Within r2SCAN meta-GGA, Bi2 O6 Sn1 Sr1 (R3, rhombohedral) (remark: doubtful: the cells may differ in a second way, such as a distortion that only some of them made, so their differences needn't come from the stated change) is found to have a theoretical band gap of 3.33 eV.

Within r2SCAN meta-GGA, Mg1 Sc2 Se6 Si1 (R-3, rhombohedral) is found to have a C13 of 33.86 GPa, a C33 of 112.4 GPa, a C44 of 26.82 GPa, a Poisson's ratio (Voigt–Reuss–Hill average) of 0.277, a longitudinal sound velocity vl (polycrystalline) of 4.493 km/s and a polycrystalline transverse sound velocity of 2.494 km/s.

Se1 Te4 Zn5 (I-4, tetragonal) was studied in PET-MAD-S 1.6 (machine-learned potential), where its modulus of rigidity (Hill average) equals 25.07 GPa, its isotropic Young's modulus in the Voigt–Reuss–Hill (VRH) scheme equals 64.24 GPa, its C11 equals 76.79 GPa, its C12 equals 31.77 GPa, its C13 equals 38.26 GPa and its C33 equals 70.12 GPa.

Within HSE06+D3, SeBr3 (Cm) (at 3 GPa) is found to have a longest Br–neighbour distance in the first coordination sphere of 2.684 Å and a ΔV/V0 of -19.90 %.

Within HSE03, Al6 Co1 La1 (P4/mmm, tetragonal) is found to have a bulk modulus B0 of 91 GPa.

Within r2SCAN meta-GGA, a sheet of GaB3N2P2 (-2% uniaxial strain in its plane, at right angles to a shortest lattice vector) is found to have an ionization energy of 5.37 eV.

Within PBE+U, Cr1 O6 Tl3 V2 (C2/m, monoclinic) is found to have a maximum site-projected spin moment of 2.980 Bohr magnetons.

P (phosphorus) (P4_2/mnm, tetragonal) was studied in r2SCAN+D3(BJ), where its density ρ equals 2.805 g/cm3, its mean distance to the closest neighbouring atom equals 2.043 Å, its unit-cell parameter a equals 3.569 Å, its lattice parameter c equals 5.758 Å and its minimum distance from P to any other atom equals 2.043 Å. When P (phase not stated) is measured, the density is 1.82 g/cm³ (300 K).

Mo1 O6 Rh1 Sr2 (R-3, rhombohedral) was studied in PBEsol+DMFT, where its maximum PM-phase persistent d-shell moment equals 0.666 Bohr magnetons, its largest instantaneous d-shell magnetic moment equals 1.627 Bohr magnetons and its QP mass enhancement equals 1.716.

Within r2SCAN meta-GGA, NpNi2 (R-3m) is found to have a mean atomic volume of 14.6 A^3/atom. Experiment gives NpNi2 (Fd-3m) a volume of 14.90 Å³/atom (diffraction).

Ba1 Pb2 Se4 Sr1 (P2/m, monoclinic) was studied in r2SCAN meta-GGA, where its unit-cell parameter a equals 7.746 Å, its b equals 4.479 Å, its lattice parameter c equals 7.763 Å, its density ρ equals 6.246 g/cm3, its mean distance to the closest neighbouring atom equals 3.136 Å and its ∠(a, c) of the conventional cell equals 109.5 degrees.

Bi1 Ge1 Rb1 (P6_3mc, hexagonal) was studied in mBJ, where its theoretical Eg (direct) equals 0.384 eV.

Within r2SCAN+D3(BJ), C3 I3 Sb3 (R-3c, rhombohedral) (at 3 GPa) is found to have a CBM effective mass of 0.57 m_e.

Co4 Cu1 Pd1 (P-6, hexagonal) was studied in r2SCAN meta-GGA, where its frequency of the lowest Γ-point optical mode (negative values denote imaginary frequencies) equals 131.6 cm^-1.

Within PBEsol+SOC, Co1 W1 (Pm-3m, cubic) (at the lattice parameters of CoFe) is found to have a magnetic moment per atom of 0.00 Bohr magnetons per atom.

Mo1 Se4 Zr1 (Cm, monoclinic) was studied in r2SCAN-L, where its DOS near EF (about ±0.2 eV) equals 0.566 states/eV per atom.

Within r2SCAN meta-GGA, Cu2 Ga1 Pd1 Zr8 (P422, tetragonal) is found to have a DOS near EF (about ±0.4 eV) of 1.160 states/eV per atom.

Within DFT (PBEsol), Ga1 Ti3 (Cmcm, orthorhombic) is found to have a formation energy of -0.36 eV/atom.

CoCu3 (Pm-3m) was studied in r2SCAN meta-GGA, where its mean atomic volume equals 11.6 A^3/atom.

Within v2-sregTM, Bi1 P1 S1 Sr4 (I4mm, tetragonal) is found to have a theoretical band gap of 0.73 eV.

Within r2SCAN meta-GGA, Ge6 Mo1 Ti2 (C222, orthorhombic) (at the lattice parameters of V2MoGe6) is found to have a Debye temperature from elastic constants of 547.4 K.

C10H8N2O2Se (P-1, triclinic) was studied in rVV10, where its frequency of the lowest Γ-point optical mode (negative values denote imaginary frequencies) equals 39.13 cm^-1.

Cu2 Ga1 Mn1 (Fm-3m, cubic) was studied in rVV10, where its DOS near EF (about ±0.2 eV) equals 0.348 states/eV per atom, its average Fermi velocity equals 7.284 10⁵ m/s, its degree of spin polarisation around EF equals -0.82 % and its maximum site-projected spin moment equals 3.461 Bohr magnetons.

Al1 Co5 (P4/mmm, tetragonal) was studied in DFT (PBEsol), where its formation energy equals -0.10 eV/atom.

Al1 Ga2 N2 P1 (P3m1, trigonal) (at 20 GPa) was studied in rMS-RPBEl, where its mean atomic volume equals 12.4 A^3/atom.

Cl2 Fr3 H1 (P-3m1, trigonal) was studied in PET-MAD-S 1.6+D3(BJ) (machine-learned potential), where its formation energy equals -1.49 eV/atom.

Within HSE06 hybrid DFT, Cs2TaOBr5 (I4mm) (at 4.5 GPa) is found to have a mean atomic volume of 28.5 A^3/atom.

Within PET-OMat-S (machine-learned potential), FeB-type manganese monoboride (uniaxially strained by +0.75% along [010]) is found to have a mean atomic volume of 8.4 A^3/atom. Measurements on unstrained MnB (Pnma) find a volume of 8.58 Å³/atom (diffraction).

MnP-type tungsten phosphide (Pnma, orthorhombic) was studied in LAK, where its theoretical band gap equals 0.00 eV. Measurements on it find a band gap of 0 eV (a metal, no gap).

Hf4 Mo1 Pb2 W1 (P4/mmm, tetragonal) ((100) in-plane biaxial strain of +2%) was studied in r2SCAN meta-GGA, where its DOS near EF (about ±0.2 eV) equals 0.455 states/eV per atom and its mean in-plane stress σ∥ (positive = tensile) equals 2.826 GPa.

C14H16Cu2N8S4 (P-1) (at 0.5 GPa) was studied in r2SCAN+D3(BJ) (remark: without LO-TO splitting), where its maximum zone-center phonon frequency (no LO-TO splitting) equals 3614 cm^-1.

Ba3 Cd1 Sn3 Sr3 Zn2 (Imm2, orthorhombic) was studied in HSE06 hybrid DFT, where its formation energy equals -0.52 eV/atom.